Simulation summary

Formula, Symmetry, System, Method, Result, expt.
YFeH4, Cmcm, -, r²SCAN+rVV10, ΔH_f -0.5 eV/atom, -
Cd2MnTe3, I-4m2, -, HSEsol, ΔH_f -0.6 eV/atom, -
stannite Cu2HgSnTe4, -, -, r2SCAN, net magnetization 0.0 μB/atom, -
Mn2Fe5Al, P4/mmm, -, r2SCAN, atomic volume 12 A^3/atom, -
Na2ZnSi2O6, Fdd2, -, r2SCAN, atomic volume 13 A^3/atom, volume 12.87 Å³/atom (diffraction)
Sc3CO2, C2/m, -, r2SCAN, bulk modulus B 181 GPa, -
SrV4O9, P4/n, -, r2SCAN, calculated band gap 1.7 eV, -
Fe10AlB3, Fm-3m, (110) surface, r2SCAN, surface energy 2.4 J m-2, -
Mn3Ni, I4/mmm, -, r2SCAN, calculated band gap 0.0 eV, -
Sr3RuO6, P2_1/c, (10-1) surface, r2SCAN, surface energy 0.9 J m-2, -
NiHf2N2, P-3m1, -, r2SCAN, D_calc 10.33 g/cm^3; formation energy with respect to competing phases 532 meV atom⁻¹; cohesive energy E_c 6.42 eV/atom; total DOS at the Fermi energy 0.32 per eV per atom, -
Fe3Rh4Al, P4/mmm, -, "r²SCAN+DMFT at 600 K with a fixed double counting, paramagnetic", "DMFT bandgap E_g in the PM phase 0.0 eV; largest single-axis instantaneous local moment from dynamical mean-field theory 3.08 μB; largest long-time local moment (z component, paramagnetic DMFT) 2.94 μB", -
HgCd4S5, R3m, -, r2SCAN, ΔH_f -0.7 eV/atom, -
Zn2Sn2AsP3, C2, -, r2SCAN, G 42 GPa; elastic modulus (E) 104.1 GPa, -
ThHg2Sn, Fm-3m, -, r2SCAN, net magnetization 0.0 μB/atom, -
MnTaOF5·4H2O, P2_1, -, r²SCAN+U+rVV10, D_calc 3.50 g/cm^3; formation energy with respect to competing phases 3 meV atom⁻¹, -
BeGeAsP, Cc, -, "HSE06, with r²SCAN's spin-orbit correction", calculated absorber band gap in the cell 1.32 eV, -
delta-TaN, Fm-3m, -, r2SCAN, net magnetization 0.0 μB/atom, -
Cu3MgFe2O8, R-3m, (01-12) surface, r2SCAN, surface energy 1.3 J m-2, -
IrSi, Pm-3m, -, r2SCAN, net magnetization 0.3 μB/atom, -
La11V12O36, P1, -, r²SCAN+U, max. atomic moment 1.48 μB; saturation magnetization 0.00 T; energy of the lowest non-ferromagnetic order relative to the ferromagnetic state -10 meV per magnetic atom, -
V2OF8, P2/c, -, HSE06, ΔH_f -2.8 eV/atom, -
CuAl8, I4/mmm, -, r2SCAN, ΔH_f 0.0 eV/atom, -
RbLiP2O6, Fdd2, -, r2SCAN, atomic volume 14 A^3/atom, "volume 14.33 Å³/atom (296 K, diffraction)"
BaSr2AlO4F, I4/mcm, -, r2SCAN, bulk modulus B 100 GPa, -
ZrNb2C3, P-3m1, "double counting: fixed, bands: r2scan, kelvin: 600", "r²SCAN+DMFT at 600 K with a fixed double counting, paramagnetic", DMFT bandgap E_g in the PM phase 0.0 eV; m*/m_band (DMFT) 1.04; γ_DMFT per f.u. 4.1 mJ/(mol K²); instantaneous on-site magnetic moment m_inst (DMFT) 1.636 μB, -
K3Au7, Cmmm, no spin, r2SCAN, ΔH_f -0.3 eV/atom, -
LiPtZn3, Cmcm, (151) surface, r2SCAN, surface energy 1.1 J m-2, -
LiAsTeO6, R3, -, r2SCAN, G 133 GPa; elastic modulus (E) 309 GPa, -
TiCr2Ni9, I4/mmm, -, r2SCAN, D_calc 8.48 g/cm^3; formation energy with respect to competing phases 32 meV atom⁻¹; cohesive energy E_c 4.58 eV/atom; total DOS at the Fermi energy 0.89 per eV per atom, -
Y5Au2, C2/c, (11-1) surface, r2SCAN, surface energy 1.2 J m-2, -
PmCu, Cmcm, (010) surface, r2SCAN, work function Φ 2.8 eV, -